Simulation summary

formula, symmetry, system, theory, result, lab value
Zr2PbSrO6, "Pmm2, no. 25", -, DFT-PBEsol, formation energy from the elements -2.97 eV atom⁻¹, -
In4CuAg3, "Pmm2, no. 25", +0.75% biaxial strain in the (001) plane, DFT-PBE, electronic density of states near the Fermi level (within about 0.2 eV) 0.377 states/eV per atom, -
In5P3Bi2, "I-4m2, no. 119", -, DFT-PBEsol, B_0 51 GPa, -
layered NbLiO2, -, +0.5% biaxial strain in the (0001) plane, DFT-PBE, lattice parameter along the a axis 2.934 Å; unit cell dimension c 10.50 Å; calculated density 5.593 g/cm³; mean NN distance 2.140 Å; distance from oxygen to the closest atom in its first coordination shell 2.136 Å; largest O–ligand distance in the first coordination shell 2.150 Å, "unstrained NbLiO2 (P63/mmc): a = 2.9, c = 10.46 Å (experimental value quoted from earlier work)"
ordered Mo0.5W0.5Te2, "P-6m2, no. 187", -, DFT (LDA), mean atomic volume 24.1 Å3/atom, -
BaSrHf2O6, P4/mmm, -3% biaxial strain in the (110) plane, HSE06@PBE, theoretical lowest direct band-gap energy E_dir 5.412 eV, -
InAlPAs, Pmm2, -, DFT-PBE, theoretical energy gap 0.66 eV, -
Ga2B2N3P, "P3m1, no. 156", -, PBE+D3(BJ), mean atomic volume 11.5 Å3/atom, -